Computed values

crystal; space group; system; theory; remark; result; expt.
V5Hg3B; P6_3/mcm; -; DFT (PBE); -; volume 15.5 Å³ per atom; -
CrTiHfN3; I4mm; -; DFT (PBEsol); -; "density of states within about 0.2 eV of the Fermi level 0.362 states/eV per atom; spin polarisation near the Fermi level -7.26 %; largest spin moment on one atom 2.155 μB"; -
B5AlSb6; P3m1; -; optB88-vdW; -; formation energy 0.35 eV per atom; -
CsPbBr2Cl; P4/mmm; +0.8% (100) biaxial strain; SevenNet-0+D3(BJ) (machine-learned potential); -; "energy relative to the unstrained cell 0.866 meV/atom; mean in-plane stress, positive in tension 0.425 GPa"; -
Ta3Nb2C5; C2/m; -; PET-OMAD-S (machine-learned potential); -; bulk modulus 295 GPa; -
TaMo3Se8; P-6m2; +1.6% (0001) biaxial strain; GFN1-xTB (tight binding); -; volume 20.4 Å³ per atom; -
TiSiC2; P3m1; -; GW (G0W0 from PBE); -; theoretical smallest direct gap 1.751 eV; -
RbSr2AsI2; P-6m2; -; PET-MAD-S 1.6 (machine-learned potential); -; "shear modulus (Hill average) 9.77 GPa; Young's modulus (Hill average) 25.60 GPa; elastic constant C11 31.95 GPa; elastic constant C12 19.98 GPa; elastic constant C13 13.87 GPa; elastic constant C33 42.52 GPa"; -
Sc2Ge2S5; -; 2D sheet; HSE06 hybrid DFT; -; ionization potential 6.28 eV; -
NiSi; Pmmn; uniaxial strain ε = -1.2% along [010]; PET-OMat-S (machine-learned potential); without LO-TO splitting; highest zone-center phonon frequency 411 cm⁻¹; NiSi (Pnma): highest zone-centre phonon = 398 cm⁻¹ (film, Raman scattering at room temperature)
Ti2Al3C4; P6_3/mmc; -; revPBE; -; density of states within about 0.4 eV of the Fermi level 0.163 states/eV per atom; -
GeO2; Pna2_1; -; SevenNet-0 (machine-learned potential); -; formation energy -1.66 eV per atom; GeO2 (phase not stated): formation enthalpy = -538 kJ/mol (298 K)
elpasolite Rb2KCrF6; -; -; DFT (PBEsol); -; volume 16.9 Å³ per atom; volume = 17.14 Å³/atom (diffraction)
Lu3Gd2Tl3; P6_3/mcm; -; PBE+U; -; volume 28.9 Å³ per atom; -
Ni2AgCu3; Pm; -; MACE-MPA-0 (machine-learned potential); -; volume 12.6 Å³ per atom; -
Li2FeP2Se6; P312; -; DFT (PBEsol); -; largest spin moment on one atom 3.235 μB; -
Au3Ag3Ga2; P-6m2; on the lattice of Au3Ag3Sn2; DFT-LDA; -; density of states within about 0.2 eV of the Fermi level 0.412 states/eV per atom; -
CoPdF4; Cmmm; -; DFT (PBE); doubtful; "density of states within about 0.2 eV of the Fermi level 1.167 states/eV per atom; spin polarisation near the Fermi level -55.46 %"; -
ordered K0.5Rb0.5AuO2; Amm2; -3% biaxial strain parallel to (001), zero out-of-plane strain; HSE06@PBE; -; theoretical band gap 3.30 eV; -
RbN2; I4/mmm; -0.75% biaxial strain in the (100) plane; PET-OMat-S (machine-learned potential); -; volume 22.9 Å³ per atom; -
TiMoS4; P-6m2; at the lattice parameters of ZrMoS4; revTPSS; doubtful; density of states within about 0.2 eV of the Fermi level 0.233 states/eV per atom; -
WSnS2Te2; Imm2; -; PET-OMat-S (machine-learned potential); -; volume 29.8 Å³ per atom; -
AgBeP; P4/nmm; -; DFT (PBE); -; formation energy -0.03 eV per atom; -
Pb4C3Ge; Amm2; -1% (010) biaxial strain; r2SCAN meta-GGA; -; volume 21.7 Å³ per atom; -
Se; C2/m; external pressure of 1 GPa; r2SCAN meta-GGA; -; mean Fermi velocity 5.940 10⁵ m/s; -
LuScSi2O7; C2; -; PBE0; -; theoretical smallest direct gap 7.399 eV; -
Be12Zr; I4/mmm; -; DFT (PBE); -; volume 9.1 Å³ per atom; -
Co3NiSi4; R3; -; MACE-MPA-0 (machine-learned potential); -; formation energy -0.58 eV per atom; -
La2NiMnS6; Fm-3m; external pressure of 2.5 GPa; DFT (PBE); -; net magnetic moment 0.34 μB per atom; -
ordered Mg0.25Cd0.5Zn0.25S; Pm; -; DFT-LDA; -; theoretical smallest direct gap 1.541 eV; -
ordered Al0.75Ga0.25Sb0.5As0.5; Fmm2; -; PET-OMAD-S (machine-learned potential); without LO-TO splitting; highest zone-center phonon frequency 341 cm⁻¹; -
zinc-blende ZnSe; F-43m; +1.5% biaxial strain in the (001) plane; Stillinger-Weber (force field); -; "energy relative to the unstrained cell 2.992 meV/atom; mean in-plane stress, positive in tension 1.425 GPa"; -